Calculations on Pb1 Se3 Zr1 (Pnma, orthorhombic) (temperature: 300) with Boltzmann equation in PET-MAD, on a structure that the potential relaxed and DFT didn't yield a Tr(κ_L)/3 at 300 K (BTE, ML interatomic potential) of 0.93 W/m-K, a phonon thermal conductivity in the direction of highest conductivity at 300 K from Boltzmann transport calculations with an ML potential of 0.96 W/m-K, a lowest directional lattice thermal conductivity at 300 K from the Boltzmann transport equation with a machine-learning interatomic potential of 0.91 W/m-K, a lattice thermal conductivity anisotropy ratio κ_max/κ_min at 300 K (BTE, machine-learned potential) of 1.06, a κ_L,avg (300 K, isotopically pure, BTE, MLIP) of 0.94 W/m-K and an average fractional linewidth Γ/ω at T = 300 K from the phonon BTE with an ML potential of 6.9 %.
Calculations on Ca1 Ga1 Li1 N2 (P2₁/c, monoclinic) with DFT (r2SCAN) yield a ratio of coherence conductivity κ_c to total lattice thermal conductivity κ_L at 300 K (BTE with the r2SCAN functional) of 5 %, a lattice thermal conductivity anisotropy ratio κ_max/κ_min at 300 K (BTE, r2SCAN) of 1.35, a worst-direction phonon thermal conductivity k_ph at 300 K (Boltzmann transport, r2SCAN) of 7.15 W/m-K, an average relative linewidth ⟨Γ/ω⟩ at 300 K from the r2SCAN phonon Boltzmann equation of 1.7 %, a maximum directional lattice thermal conductivity at 300 K from the Boltzmann transport equation with r2SCAN of 9.63 W/m-K and a r2SCAN BTE mean free path Λ_50 at 50% thermal conductivity accumulation at 300 K of 60.5 nm.
With r²SCAN+rVV10, we obtain for Al1 In1 Te3 (Cc, monoclinic) an E_form of -0.47 eV/atom.
With r²SCAN+rVV10, we obtain for Na1 Nb1 O3 (Pmc2₁, orthorhombic) a net magnetic moment μ of 0.00 μB per atom.
Calculations on Cl1 Se1 Y1 (Pmmn, orthorhombic) with r²SCAN+D4 yield a net magnetic moment μ of 0.00 μB per atom.
Calculations on Ga4 Nb1 Ni5 (P6₃/mmc, hexagonal) with DFT (r2SCAN) yield a calculated energy band gap of 0.00 eV.
Calculations on Ba3 N1 Ra1 (Cmcm, orthorhombic) with DFT (PBEsol) yield a net magnetic moment μ of 0.00 μB per atom.
Calculations on Rb3Au3As2 (R-3m) with r²SCAN+rVV10 yield a net magnetic moment μ of 0.00 μB per atom.
With DFT (r2SCAN), we obtain for As2 Hg1 Rb4 (R3̄m, rhombohedral) an average volume per atom of 42.7 Å3/atom.
With r²SCAN+rVV10, we obtain for Ba2Zn3Se (R-3m) an average volume per atom of 30.5 Å3/atom.
As measured, Cd1 O3 Se1 (Pnma) has a volume of 13.43 Å³/atom (298 K, diffraction). Calculations on Cd1 O3 Se1 (Pnma, orthorhombic) with DFT (r2SCAN) yield an average volume per atom of 13.6 Å3/atom.
With DFT (r2SCAN), we obtain for CsGaH4 (F-43m) a net magnetic moment μ of 0.00 μB per atom.
Calculations on Cl3 F1 Sn1 (P6₃/m, hexagonal) with rev-vdW-DF2 yield a crystallographic density D_x of 2.91 g/cm³ and a decomposition energy ΔE_d (compound minus competing phases) of 3 meV per atom.
Calculations on Bi2 Br1 Li1 Sr1 (P4/nmm, tetragonal) with r²SCAN+rVV10 yield an average volume per atom of 37.0 Å3/atom.
Calculations on P2 Se6 Zn2 (R3̄, rhombohedral) with DFT (r2SCAN) yield a vertical energy spacing from the valence band edge to the next band below of 0.65 eV, a smallest vertical gap to the next band up among states near the conduction band edge of 0.68 eV, a minimum VB1–VB2 splitting over states near the VBM of 0.33 eV and a r²SCAN mean in-plane hole mass of 0.50 m0.
With PBEsol, from the Fermi surface, we obtain for PdTa2Se6 (C2/m) a mean intraband plasma frequency of 1.90 eV.
In experiments on PbTiO3 (P4mm), the volume is 12.62 Å³/atom (298 K, diffraction). Calculations on PbTiO3 (Amm2) with r²SCAN+rVV10 yield an average volume per atom of 12.4 Å3/atom.
Calculations on Rb2Te5 (C2/m) with r²SCAN+rVV10 yield a net magnetic moment μ of 0.00 μB per atom.
In experiments on Hf1 Si1 (FeB type, Pnma), the density is 10.27 g/cm³. Calculations on Hf1 Si1 (Cmcm, orthorhombic) with DFT (r2SCAN) yield a crystallographic density D_x of 10.17 g/cm³, a decomposition energy ΔE_d (compound minus competing phases) of -81 meV per atom, a cohesive energy per atom of 6.37 eV/atom and a density of states at the Fermi energy of 0.22 per eV per atom.
With DFT (r2SCAN), we obtain for TlBiTi2O6 (I4mm) a crystallographic density D_x of 7.16 g/cm³, a decomposition energy ΔE_d (compound minus competing phases) of 57 meV per atom and a cohesive energy per atom of 5.48 eV/atom.
Calculations on Ca3 Mg1 N4 Ti1 (Pnna, orthorhombic) with hybrid DFT (HSE06) yield a calculated energy band gap of 3.25 eV.
With DFT (r2SCAN), we obtain for Al2 Ca1 Se4 (Fddd, orthorhombic) a crystallographic density D_x of 3.83 g/cm³, a decomposition energy ΔE_d (compound minus competing phases) of -25 meV per atom and a cohesive energy per atom of 4.18 eV/atom.
With DFT (r2SCAN), we obtain for TiTa7 (I4/mmm) an E_form of 0.03 eV/atom.
With DFT (r2SCAN), we obtain for Mg1 O4 Rb2 Si1 (Cmc2₁, orthorhombic) (temperature: 300) a maximum directional lattice thermal conductivity at 300 K from the Boltzmann transport equation with r2SCAN of 1.92 W/m-K, an isotopically pure average lattice thermal conductivity at 300 K (r2SCAN, BTE) of 1.40 W/m-K, a proportion of heat-carrying phonon scattering due to four-phonon interactions in an r2SCAN BTE calculation at 300 K of 19 % and a r2SCAN BTE mean free path Λ_50 at 50% thermal conductivity accumulation at 300 K of 3.4 nm.
Calculations on TiNbC2 (R-3m) with DFT (PBEsol) yield an average volume per atom of 10.5 Å3/atom.
With hybrid DFT (HSE06), we obtain for Ba1 O6 Pb1 Ti2 (I4mm, tetragonal) a calculated energy band gap of 3.24 eV.
With DFT (r2SCAN), we obtain for As1 Nb2 Si1 (P6₃/mmc, hexagonal) an average volume per atom of 17.5 Å3/atom.
With Boltzmann equation in PET-MAD, on a structure that the potential relaxed and DFT didn't, we obtain for K2SiAs2 (Ibam) (temperature: 300, grain: 50) a wave-like tunneling fraction of κ_L at 300 K from the Boltzmann transport equation with a machine learning potential of 7 %, a proportion of heat-carrying phonon scattering due to 4-phonon interactions at 300 K (Peierls-Boltzmann equation, machine-learning force field) of 12 %, a κ-weighted median phonon MFP (MLIP, BTE, 300 K) of 12.8 nm and a direction-averaged κ_L for 50 nm grains at 300 K from the phonon BTE with an MLIP of 1.05 W/m-K.
With DFT (r2SCAN), we obtain for H1 Hf4 Ta3 (I4̄m2, tetragonal) an average volume per atom of 18.3 Å3/atom.
Calculations on BaNi2Ge2 (I4/mmm) with r²SCAN+rVV10 yield a calculated energy band gap of 0.00 eV.
With DFT (r2SCAN), we obtain for Bi4 Mg1 Nb2 O12 (Fmm2, orthorhombic) an electronic dielectric constant of 5.33, a lowest optical phonon frequency at Γ of 20 1/cm and a maximum zone-center phonon frequency with LO-TO splitting of 808 1/cm.
Experiment gives Cr2O3 (R-3c) a volume of 9.64 Å³/atom (diffraction). Calculations on Cr2O3 (Ia-3) with hybrid DFT (HSE06) yield an average volume per atom of 9.9 Å3/atom.